Calculated properties

Ba2BiSbO6 (space group C2/m), +3% uniaxial strain along [100] / DFT (r2SCAN) (remark: without LO-TO splitting) / ω_max(Γ) 677 cm⁻¹
tetragonal Ba2IrO4 (space group I4/mmm), -1% strain applied along the [110] axis / DFT (PBEsol) (remark: without LO-TO splitting) / ω_max(Γ) 607 cm⁻¹
triclinic Tl2SeSO5 (space group P1) / DFT (PBEsol) (remark: without LO-TO splitting) / ω_max(Γ) 1056 cm⁻¹
orthorhombic Rb3Li2I5 (space group Immm) / DFT (PBEsol) (remark: without LO-TO splitting) / ω_max(Γ) 307 cm⁻¹
tetragonal HfNi6Ga (space group P4/mmm) / PET-OMat-S (machine-learned potential) (remark: without LO-TO splitting) / ω_max(Γ) 262 cm⁻¹
trigonal Ti3S2Se4 (space group P3m1), biaxial ε∥ = +0.5%, (0001) plane / rVV10 (remark: without LO-TO splitting) / ω_max(Γ) 334 cm⁻¹
cubic Al8P7As (space group F-43m) / DFT (r2SCAN) (remark: without LO-TO splitting) / ω_max(Γ) 434 cm⁻¹
Sr2Cr3As2O2 (space group I-4m2) / MACE-MPA-0 (machine-learned potential) (remark: without LO-TO splitting) / ω_max(Γ) 457 cm⁻¹
monoclinic Bi2S3 (space group P2_1/c) / rVV10 (remark: doubtful: it relaxed to a cell whose proportions differ from the given one's by over 8%; without LO-TO splitting) / ω_max(Γ) 280 cm⁻¹
tetragonal MgHg4STe4 (space group I-4m2), under 6 GPa pressure / PET-OMat-S (machine-learned potential) (remark: without LO-TO splitting) / ω_max(Γ) 297 cm⁻¹
NaBiTi2O6 (space group R3) / hybrid DFT (HSE06) (remark: without LO-TO splitting) / ω_max(Γ) 841 cm⁻¹
orthorhombic K2Li2TiS4 (space group C222) / DFT (r2SCAN) (remark: without LO-TO splitting) / ω_max(Γ) 508 cm⁻¹
triclinic Ag2HgZrS2TeSe (space group P1) / DFT (PBEsol) (remark: without LO-TO splitting) / ω_max(Γ) 355 cm⁻¹
Zr2Ir2BiSb (space group P-4m2) / DFT (PBEsol) (remark: without LO-TO splitting) / ω_max(Γ) 226 cm⁻¹
RuAsSe (space group P21/c) / hybrid DFT (HSE06) (remark: without LO-TO splitting) / ω_max(Γ) 327 cm⁻¹
EuGe2-type CaSi2 (space group P-3m1) / PET-OMAD-S (machine-learned potential) (remark: without LO-TO splitting) / ω_max(Γ) 441 cm⁻¹ [experiment: CaSi2 (layered Zintl phase, R-3m): highest zone-centre phonon 415 cm⁻¹ (powder, Raman spectroscopy)]
trigonal Al3As2Sb (space group P3m1), biaxial ε∥ = -1%, (0001) plane / DFT (PBEsol) (remark: without LO-TO splitting) / ω_max(Γ) 372 cm⁻¹
hexagonal YSH (space group P6_3/mmc) / PET-OMat-S (machine-learned potential) (remark: without LO-TO splitting) / ω_max(Γ) 1166 cm⁻¹
orthorhombic YSc6InN8 (space group Cmmm) / DFT (r2SCAN) (remark: without LO-TO splitting) / ω_max(Γ) 661 cm⁻¹
Ga4AlP5 (space group I-4) / PET-OMAD-S (machine-learned potential) (remark: without LO-TO splitting) / ω_max(Γ) 420 cm⁻¹
CsAgCaTe2 (space group I-4m2) / DFT (PBEsol) (remark: without LO-TO splitting) / ω_max(Γ) 219 cm⁻¹
NbIrAl2 (space group P4/mmm) / DFT (r2SCAN) (remark: without LO-TO splitting) / ω_max(Γ) 410 cm⁻¹
orthorhombic BaBiS3 (space group Imma) / DFT (r2SCAN) (remark: without LO-TO splitting) / ω_max(Γ) 268 cm⁻¹
rhombohedral In4AlP4Sb (space group R3m) / PET-MAD-S 1.6 (machine-learned potential) (remark: without LO-TO splitting) / ω_max(Γ) 437 cm⁻¹
tetragonal FeNi3Al4 (space group P4/mmm) / SOGGA (remark: without LO-TO splitting) / ω_max(Γ) 375 cm⁻¹
rocksalt TiC (space group Fm-3m), -0.75% strain applied along the [001] axis / PET-MAD-S 1.6 (machine-learned potential) (remark: without LO-TO splitting) / ω_max(Γ) 490 cm⁻¹
orthorhombic YMoN3 (space group Ama2), biaxial ε∥ = +0.75%, (010) plane / DFT (r2SCAN) (remark: without LO-TO splitting) / ω_max(Γ) 926 cm⁻¹
hexagonal AlSb (space group P6_3/mmc) / PET-OMat-S (machine-learned potential) (remark: doubtful: it relaxed to a cell whose proportions differ from the given one's by over 8%; without LO-TO splitting) / ω_max(Γ) 203 cm⁻¹ [experiment: AlSb (F-43m): highest zone-centre phonon 319 cm⁻¹ (infrared reststrahlen reflectivity)]
cubic Ag4LaY (space group F-43m) / DFT (r2SCAN) (remark: without LO-TO splitting) / ω_max(Γ) 182 cm⁻¹
orthorhombic Ca2ZnO3 (space group Pnma) / DFT (PBEsol) (remark: without LO-TO splitting) / ω_max(Γ) 563 cm⁻¹
tetragonal MgHg4Se2Te3 (space group I-4m2) / DFT (PBEsol) (remark: without LO-TO splitting) / ω_max(Γ) 269 cm⁻¹
rhombohedral CaMnSi2O6 (space group R-3) / SevenNet-l3i5 (machine-learned potential) (remark: without LO-TO splitting) / ω_max(Γ) 1062 cm⁻¹